Simulation summary

Ta2ZnGa3 (R-3m) was studied in DFT-r2SCAN, where its V/N equals 15.0 A^3/atom.
InAgSe2O8 (C2/m, #12) was studied in DFT-r2SCAN, where its V/N equals 14.6 A^3/atom.
Within r2SCAN+SOC, BiAg3Te4 (I-42m, #121) is found to have a V/N of 34.1 A^3/atom.
Within HSE12, molybdenum mononitride (MoN) (P63/mmc, #194) is found to have a V/N of 9.7 A^3/atom. When MoN (P63mc) is measured, the volume is 10.01 Å³/atom (diffraction).
In6P5N (C222, #21) was studied in GFN1-xTB (tight binding), where its V/N equals 24.9 A^3/atom.
TiScP (P4/nmm, #129) was studied in r2SCAN+SOC, where its V/N equals 16.6 A^3/atom.
ordered Ga0.25Al0.75N (P3m1, #156) (pressurized to 20 GPa) was studied in vdW-DF3-opt2, where its V/N equals 9.9 A^3/atom.
ordered Cd0.8Zn0.2S (I-4m2, #119) was studied in rev-vdW-DF2, where its V/N equals 24.5 A^3/atom.
Ga3NAs2 (P3m1, #156) (biaxial ε_∥ = +2.4%, (10-10) plane) was studied in HSEsol, where its V/N equals 18.9 A^3/atom.
Within DFT-HSE06, PbTiSr2O6 (C2/m, #12) is found to have a V/N of 13.1 A^3/atom.
HfMgN2 (R-3m, #166) (uniaxial strain ∥ [0001]: -1.5%) was studied in DFT-PBEsol, where its V/N equals 11.0 A^3/atom.
Within PET-MAD-S 1.6+D3(BJ) (machine-learned potential), Rb2K2AgF5 (C2/m, #12) is found to have a V/N of 18.8 A^3/atom.
SnZrHfSe6 (R3, #146) was studied in vdW-DF-cx, where its V/N equals 25.7 A^3/atom.
Au2Ba (P6/mmm, #191) was studied in PBEsol+SOC, where its V/N equals 26.9 A^3/atom. Experiment gives it a volume of 27.44 Å³/atom (diffraction).
TaBaO3 (Pm-3m, #221) was studied in HSEsol, where its V/N equals 13.3 A^3/atom.
Within DFT-r2SCAN, TlAgSe2 (C2/m, #12) is found to have a V/N of 23.4 A^3/atom. In experiments on TlAgSe2 (P-31m), the volume is 28.01 Å³/atom (diffraction).